First-principles data

Pb5S2SeTe2 (space group I4mm) by r2SCAN -> volumetric mass density 7.607 g/cm³, average nearest-neighbor distance 2.931 angstrom, lattice parameter along the a axis 4.421 angstrom, lattice parameter c 32.03 angstrom, mean first-shell distance ⟨R⟩ for the Pb site 3.095 angstrom
C4H6N2S2Ge (space group Pmmn) by HSE06+D3 -> volumetric mass density 1.737 g/cm³, average nearest-neighbor distance 1.229 angstrom, lattice parameter along the a axis 7.571 angstrom, b 9.840 angstrom, lattice parameter c 5.616 angstrom, average nearest-neighbor distance at the 4-coordinate Ge site 1.886 angstrom
Ti3Ru3GeSi2 (space group P-62m) by r2SCAN -> volumetric mass density 7.311 g/cm³, average nearest-neighbor distance 2.505 angstrom, lattice parameter along the a axis 6.427 angstrom, lattice parameter c 3.654 angstrom, average nearest-neighbor distance at the 11-coordinate Ti site 2.803 angstrom
CaLaAuCu (space group F-43m) by PBEsol -> volumetric mass density 7.773 g/cm³, average nearest-neighbor distance 3.124 angstrom, lattice parameter along the a axis 7.215 angstrom, average nearest-neighbor distance at the 8-coordinate Cu site 3.124 angstrom
Hf4Mo (space group Fmmm) by r2SCAN -> volumetric mass density 12.98 g/cm³, average nearest-neighbor distance 2.837 angstrom, lattice parameter along the a axis 3.332 angstrom, b 5.146 angstrom, lattice parameter c 24.17 angstrom, closest interatomic contact involving molybdenum 2.689 angstrom
Pd2FeCo (space group Imm2) by PBEsol -> volumetric mass density 10.43 g/cm³, average nearest-neighbor distance 2.442 angstrom, lattice parameter along the a axis 2.787 angstrom, b 4.328 angstrom, lattice parameter c 8.651 angstrom, average nearest-neighbor distance at the 8-coordinate Pd site 2.643 angstrom
Sn3SSeTe (space group Cm) by PBEsol -> volumetric mass density 6.124 g/cm³, average nearest-neighbor distance 2.915 angstrom, lattice parameter along the a axis 7.355 angstrom, b 4.248 angstrom, lattice parameter c 10.32 angstrom, cell angle beta (conventional cell) 90.05 degrees
Zn6TiO8 (space group Fm-3m) by HSE06 -> volumetric mass density 6.014 g/cm³, average nearest-neighbor distance 2.055 angstrom, average nearest-neighbor distance at the 6-coordinate Zn site 2.145 angstrom
Ba2NiP2 (space group I4/mmm) by r2SCAN -> volumetric mass density 4.110 g/cm³, average nearest-neighbor distance 2.560 angstrom, lattice parameter along the a axis 4.634 angstrom, lattice parameter c 14.88 angstrom, mean first-shell distance ⟨R⟩ for the P site 2.107 angstrom
LaHfNO2 (space group I2_12_12_1), at 2.5 GPa by r2SCAN -> volumetric mass density 8.861 g/cm³, average nearest-neighbor distance 2.160 angstrom, closest interatomic contact involving hafnium 2.059 angstrom
Ag15P4S16Cl3 (space group I-43d), -1.5% biaxial strain in the (110) plane by HSE06 -> volumetric mass density 4.686 g/cm³, average nearest-neighbor distance 2.290 angstrom, shortest Cl–X distance (X in the first shell) 2.628 angstrom, maximum first-shell bond length around chlorine 2.659 angstrom, ε_zz (z normal to the (110) plane) 1.828 %
Fe7Pt9 (space group I4/mmm) by r2SCAN (remark: not the ground state) -> volumetric mass density 15.64 g/cm³, average nearest-neighbor distance 2.624 angstrom, lattice parameter along the a axis 7.967 angstrom, lattice parameter c 7.180 angstrom, average nearest-neighbor distance at the 12-coordinate Pt site 2.732 angstrom
Nb2HfO6 (space group C2/c) by r2SCAN -> volumetric mass density 7.062 g/cm³, average nearest-neighbor distance 1.995 angstrom, lattice parameter along the a axis 16.05 angstrom, b 4.814 angstrom, lattice parameter c 5.633 angstrom, cell angle beta (conventional cell) 96.02 degrees
Sr2Pb3O8 (space group C2/m) by HSE06 -> volumetric mass density 7.244 g/cm³, average nearest-neighbor distance 2.206 angstrom, lattice parameter along the a axis 12.07 angstrom, b 6.704 angstrom, lattice parameter c 5.611 angstrom, cell angle beta (conventional cell) 110.9 degrees
EuGe2P2 (space group R-3m) by rev-vdW-DF2 -> volumetric mass density 5.584 g/cm³, average nearest-neighbor distance 2.606 angstrom, lattice parameter along the a axis 3.883 angstrom, lattice parameter c 24.54 angstrom, average nearest-neighbor distance at the 6-coordinate Eu site 2.924 angstrom
ZnPbHg4S2Se4 (space group Cm) by HSE06 -> volumetric mass density 7.074 g/cm³, average nearest-neighbor distance 2.541 angstrom, lattice parameter along the a axis 7.423 angstrom, b 12.79 angstrom, lattice parameter c 7.201 angstrom, cell angle beta (conventional cell) 91.53 degrees
Tl2CoSnTe4 (space group I-42m) by r2SCAN -> volumetric mass density 6.992 g/cm³, average nearest-neighbor distance 2.878 angstrom, lattice parameter along the a axis 8.614 angstrom, lattice parameter c 7.022 angstrom, average nearest-neighbor distance at the 4-coordinate Co site 2.645 angstrom
YPd2Zn (space group P6_3/mmc) by r2SCAN -> volumetric mass density 8.216 g/cm³, average nearest-neighbor distance 2.706 angstrom, lattice parameter along the a axis 4.372 angstrom, lattice parameter c 8.965 angstrom, closest interatomic contact involving palladium 2.627 angstrom; vs measured: a = 4.373, c = 8.914 Å (X-ray diffraction)
AuPbAs (space group P2_13) by r2SCAN -> volumetric mass density 11.13 g/cm³, average nearest-neighbor distance 2.669 angstrom, lattice parameter along the a axis 6.587 angstrom, average nearest-neighbor distance at the 4-coordinate Pb site 2.874 angstrom
CaAu4Pt2 (space group I4/mmm) by r2SCAN -> volumetric mass density 15.53 g/cm³, average nearest-neighbor distance 2.790 angstrom, lattice parameter along the a axis 6.904 angstrom, lattice parameter c 5.464 angstrom, average nearest-neighbor distance at the 10-coordinate Pt site 2.815 angstrom
Ta3Ru4Zn (space group R-3m) by r2SCAN -> volumetric mass density 13.94 g/cm³, average nearest-neighbor distance 2.662 angstrom, lattice parameter along the a axis 4.395 angstrom, lattice parameter c 21.63 angstrom, mean first-shell distance ⟨R⟩ for the Ta site 2.833 angstrom
Sc4RhAg3 (space group P4/mmm) by r2SCAN -> volumetric mass density 6.614 g/cm³, average nearest-neighbor distance 2.892 angstrom, lattice parameter along the a axis 3.329 angstrom, lattice parameter c 13.73 angstrom, average nearest-neighbor distance at the 8-coordinate Rh site 2.819 angstrom
FeNi4 (space group I4/m) by PBEsol -> volumetric mass density 9.154 g/cm³, average nearest-neighbor distance 2.456 angstrom, lattice parameter along the a axis 5.502 angstrom, lattice parameter c 3.483 angstrom, average nearest-neighbor distance at the 12-coordinate Fe site 2.462 angstrom; vs measured: Fe0.2Ni0.8 (alloy, fcc, Fm-3m): density 8.65 g/cm³ (298 K)
NiSiP2 (space group R3m) by r2SCAN -> volumetric mass density 3.697 g/cm³, average nearest-neighbor distance 2.206 angstrom